Computed values

With HSEsol, we obtain for ordered TiMg0.5Zn0.5Ga (No. 187) (1 + 1 superlattice) a calculated band gap of 0.0 eV. Calculations on inverse Heusler Fe2CoGa with PET-OMat-S (machine-learned potential) yield a volume of 12 A^3/atom. Experiment gives Fe2CoGa (Fm-3m) a volume of 11.99 Å³/atom (diffraction).